crystal & symmetry & case & theory & remark & result & experiment \\
\hline
rhombohedral cesium lithium arsenide Cs3Li3As2 & R-3m, rhombohedral & Cd(Li) center, 1 in 12 & HSE06 & - & computed largest spacing between adjacent energy levels near the Fermi level 1.655 eV; computed HOMO-LUMO gap 0.000 eV & - \\
TiSn3S8 & P3m1 & P substituting for S (site 6 of 8), 1 in 24 & DD-r²SCANH & doubtful: the k-mesh, or the interpolation on it, may be too coarse & computed largest spacing between adjacent energy levels near the Fermi level 1.018 eV; total spin moment m_s of the cell 0.000 Bohr magnetons; highest spin moment of any atom 0.001 Bohr magnetons & - \\
trigonal In2Al6AsSb7 & P3m1, trigonal & Sb(In)⁰ center (next to 3 As and 1 Sb), 48-atom cell & LDA & - & computed largest spacing between adjacent energy levels near the Fermi level 0.519 eV; computed HOMO-LUMO gap 0.519 eV & - \\
trigonal Ca3STe2 & P-3m1, trigonal & O(i)⁰ center, 24-atom cell & r²SCAN-L & - & computed largest spacing between adjacent energy levels near the Fermi level 1.232 eV; computed HOMO-LUMO gap 1.232 eV & - \\
tetragonal Cd2SPo & I-42d, tetragonal & Bi(Po) center, 1 in 8 & HSE06 & - & computed largest spacing between adjacent energy levels near the Fermi level 0.304 eV; computed HOMO-LUMO gap 0.304 eV; total spin moment m_s of the cell 1 Bohr magnetons; highest spin moment of any atom 0.278 Bohr magnetons & - \\
CdPSe2S & - & Sb(Se) center in a sheet, 1 in 12 & HSE06 & - & computed largest spacing between adjacent energy levels near the Fermi level 1.663 eV; computed HOMO-LUMO gap 0.000 eV & - \\
AlNbO4 & P2/c & Sn substituting for Al, 1 in 8 & PBEsol & - & computed largest spacing between adjacent energy levels near the Fermi level 3.034 eV; computed HOMO-LUMO gap 0.000 eV & - \\
tetragonal CuIn3As2Te2 & P-4m2, tetragonal & - & HISS & - & computed largest spacing between adjacent energy levels near the Fermi level 0.904 eV; computed HOMO-LUMO gap 0.904 eV & - \\
YCuSe2 & P21/c & neutral Cu vacancy, 32-atom cell & HSE06 & - & computed largest spacing between adjacent energy levels near the Fermi level 1.865 eV; computed HOMO-LUMO gap 0.000 eV & - \\
orthorhombic cadmium zinc oxide CdZn5O6 & C222, orthorhombic & S(O) center (next to 1 Cd and 3 Zn), 1 in 12 & DD-RSH-CAM & - & computed largest spacing between adjacent energy levels near the Fermi level 2.705 eV; computed HOMO-LUMO gap 2.705 eV & - \\
monoclinic Ag2SiTe3 & Cc, monoclinic & Se(Te) center (site 1 of 3), 1 in 18 & MGGAC & - & computed largest spacing between adjacent energy levels near the Fermi level 1.205 eV; computed HOMO-LUMO gap 1.205 eV & - \\
rhombohedral Ge4SSeTe2 & R3m, rhombohedral & V(Te)⁰ center (site 1 of 2), 32-atom cell & HSE06 & - & computed largest spacing between adjacent energy levels near the Fermi level 0.651 eV; computed HOMO-LUMO gap 0.651 eV & - \\
monoclinic indium gallium aluminum antimonide InGaAl4Sb6 & Pm, monoclinic & - & PBEsol & - & computed largest spacing between adjacent energy levels near the Fermi level 0.617 eV; computed HOMO-LUMO gap 0.617 eV & - \\
β-calcium nitride & - & Zn(Ca) center, 1 in 18 & HSE06 & - & computed largest spacing between adjacent energy levels near the Fermi level 1.757 eV; computed HOMO-LUMO gap 1.757 eV & undoped Ca3N2 (α, anti-bixbyite, Ia-3): band gap = 1.55 eV \\
trigonal K2NaAg3C6N6 & P-31m, trigonal & Si(C) center, 1 in 12 & DD-RSH-CAM & - & computed largest spacing between adjacent energy levels near the Fermi level 5.431 eV; computed HOMO-LUMO gap 5.431 eV & - \\
monoclinic CdZnGeO4 & Cm, monoclinic & V(Ge)⁰ center (6-fold site), 28-atom cell & PBE0 & doubtful & computed largest spacing between adjacent energy levels near the Fermi level 1.916 eV & - \\
trigonal zinc(II) sulfide & P3m1, trigonal & Se(Zn) center (site 1 of 8), 1 in 24 & HSE06 & - & computed largest spacing between adjacent energy levels near the Fermi level 2.251 eV; computed HOMO-LUMO gap 2.251 eV & undoped ZnS (phase not stated): band gap = 3.7 eV (bulk) \\
orthorhombic Zn2PN3 & Cmc21, orthorhombic & Ge(P) center, 1 in 6 & r²SCAN & doubtful: the moment doesn't fit the electron count, so bands are partly filled on this k-mesh & computed largest spacing between adjacent energy levels near the Fermi level 2.925 eV; computed HOMO-LUMO gap 0.000 eV & undoped Zn2PN3 (Cmc21): band gap = 4.2 eV (powder, N K-edge X-ray emission and absorption spectroscopy) \\
monoclinic barium tin sulfide Ba5SnS6 & C2/m, monoclinic & Ar(i)⁰ center, 36-atom cell & DD-RSH-CAM & - & computed largest spacing between adjacent energy levels near the Fermi level 2.939 eV; computed HOMO-LUMO gap 2.939 eV & - \\
tetragonal mercury phosphide HgP2 & P43212, tetragonal & Pb(P) center (next to 2 P), 1 in 32 & MS-PBEl & - & computed largest spacing between adjacent energy levels near the Fermi level 0.429 eV; computed HOMO-LUMO gap 0.000 eV & - \\
wolframite-type NiMoO4 & P2/c & Nb substituting for Ni, 1 in 4 & HSE06 & not the ground state; doubtful & computed largest spacing between adjacent energy levels near the Fermi level 1.276 eV; computed HOMO-LUMO gap 0.000 eV; total spin moment m_s of the cell 3 Bohr magnetons; highest spin moment of any atom 1.683 Bohr magnetons & undoped NiMoO4 (P2/c): band gap = 1.7 eV (polycrystal, 295 K, optical reflectance edge) \\
MgZn3S2Te2 & P3m1 & Ga substituting for Mg (next to 3 S and 1 Te), 1 in 6 & HSE06 & - & computed largest spacing between adjacent energy levels near the Fermi level 0.694 eV; computed HOMO-LUMO gap 0.000 eV & - \\
monoclinic scandium indium aluminum oxide ScIn2AlO6 & C2/m, monoclinic & Mn(Sc) center, 1 in 4 & B1WC & - & computed largest spacing between adjacent energy levels near the Fermi level 2.331 eV; computed HOMO-LUMO gap 2.331 eV; total spin moment m_s of the cell 4 Bohr magnetons; highest spin moment of any atom 3.703 Bohr magnetons & - \\
monoclinic cadmium zinc oxide CdZn3O4 & P21, monoclinic & F(O) center (site 1 of 4), 1 in 16 & HSE06 & - & computed largest spacing between adjacent energy levels near the Fermi level 1.772 eV; computed HOMO-LUMO gap 0.000 eV & CdZn3O4 (alloy, P63mc): band gap = 2.46 eV (film, near-band-edge luminescence) \\
cubic perovskite potassium tantalum oxide & - & As(Ta) center, 25% As & B3LYP & - & computed largest spacing between adjacent energy levels near the Fermi level 3.329 eV; computed HOMO-LUMO gap 3.329 eV & undoped KTaO3 (perovskite, Pm-3m): band gap = 3.5 eV \\
monoclinic strontium calcium lead telluride Sr2CaPbTe4 & P2/m, monoclinic & - & r²SCAN & - & computed largest spacing between adjacent energy levels near the Fermi level 2.465 eV; computed HOMO-LUMO gap 2.465 eV & - \\
MgZnSnO4 & Imma & neutral O vacancy (next to 1 Mg, 2 Sn and 1 Zn), 28-atom cell & PBEsol & - & computed largest spacing between adjacent energy levels near the Fermi level 1.167 eV; computed HOMO-LUMO gap 1.167 eV & - \\
CoSb2-type iridium pernitride & - & - & DD-RSH-CAM & - & computed largest spacing between adjacent energy levels near the Fermi level 0.913 eV; computed HOMO-LUMO gap 0.913 eV & - \\
delafossite YCuO2 & R-3m, rhombohedral & Ag(Cu) center, 1 in 7 & HSE06 & - & computed largest spacing between adjacent energy levels near the Fermi level 3.967 eV; computed HOMO-LUMO gap 3.967 eV & undoped YCuO2 (phase not stated): optical gap = 3.5 eV \\
monoclinic HfSn3S5Se3 & Pm, monoclinic & Al(Sn) center (site 2 of 3), 1 in 9 & HSE06+D3(BJ) & - & computed largest spacing between adjacent energy levels near the Fermi level 0.772 eV; computed HOMO-LUMO gap 0.000 eV & - \\
orthorhombic cesium chromium triiodide & Pbcn, orthorhombic & - & HSEsol & doubtful & computed largest spacing between adjacent energy levels near the Fermi level 1.254 eV; computed HOMO-LUMO gap 1.254 eV & - \\
trigonal yttrium indium selenide YInSe3 & P3m1, trigonal & H(i)⁰ center, 35-atom cell & r²SCAN+D3(BJ) & - & computed largest spacing between adjacent energy levels near the Fermi level 0.837 eV; computed HOMO-LUMO gap 0.000 eV & - \\